Computed values

When BiK3 (P63/mmc) is measured, the volume is 45.17 Å³/atom (diffraction).
Q: What does LDA give for hexagonal BiK₃ in P6₃/mmc?
A: The volume is 40.6 Å³/atom.

Task: estimate the rev-vdW-DF2 result for VWS₂Se₂ in P3m1 ((0001) in-plane biaxial strain of -1.2%).
Answer: volume 18.5 Å³/atom

Measurements on Cu2O (Pn-3m) find a volume of 12.96 Å³/atom (diffraction).
Q: What does PBE give for Cu2O in Pn-3m?
A: The volume is 13.4 Å³/atom.

Task: estimate the r2SCAN+D3(BJ) result for ordered Sn₀.₅Ge₀.₅Se₂ in P3̄m1 ((0001) in-plane biaxial strain of -1%).
Answer: volume 24.3 Å³/atom